Calculated properties

crystal & symmetry & system & experiment & theory & remark & result \\
\hline
VRuCoSi₃ & Pmm2 & - & - & OFR2 & doubtful: it includes the strain energy of another functional's geometry & E_f -0.39 eV/atom \\
Ni5S & P-1 & on the lattice of Pd5S & - & mBEEF & doubtful: the cells may differ in a second way, such as a distortion that only some of them made, so their differences needn't come from the stated change & magnetic moment per atom 0.61 μ_B/atom \\
Ga₄B₃As₇ & R3m & -2% biaxial strain in the (0001) plane & - & r2SCAN meta-GGA & - & E_strain 9.959 meV atom⁻¹; average in-plane stress (tensile positive) -4.373 GPa \\
U₄Te₃O₄ & I4/mmm & +3% uniaxial strain along [001] & unstrained U4Te3O4 (I4/mmm): a = 4.01, c = 27.54 Å (single crystal, single-crystal X-ray diffraction) & DFT (PBEsol) & - & cell length a 3.896 angstrom; lattice constant c 27.75 angstrom; ρ 11.03 g/cm^3; average nearest-neighbor distance 2.532 angstrom; minimum first-shell distance around U 2.253 angstrom; distance from U to its farthest first-shell neighbor 2.354 angstrom \\
Sc₂Zr₃N₄ & P3̄m1 & - & - & rSCAN & doubtful & near-Fermi-level density of states (DOS, window half-width ≈ 0.2 eV) 0.353 states/eV per atom \\
HfNbSnS6 & R3 & - & - & OFR2 & - & near-Fermi-level density of states (DOS, window half-width ≈ 0.2 eV) 0.253 states/eV per atom \\
Sr₃MnFeO₇ & Cmcm & - & - & DFT (PBEsol) & not the ground state & near-Fermi-level density of states (DOS, window half-width ≈ 0.4 eV) 0.251 states/eV per atom; spin polarisation in the vicinity of the Fermi level -9.55 %; arithmetic mean of the Voigt and Reuss shear moduli 80.11 GPa; modulus of elasticity (Hill average) 201.0 GPa; largest single-site spin moment (m_max) 2.658 μ_B; ΔE vs. I4mm order 5.704 meV atom⁻¹ \\
SrIn2S4 & I422 & - & - & MVS & - & computed min. direct gap 3.438 eV \\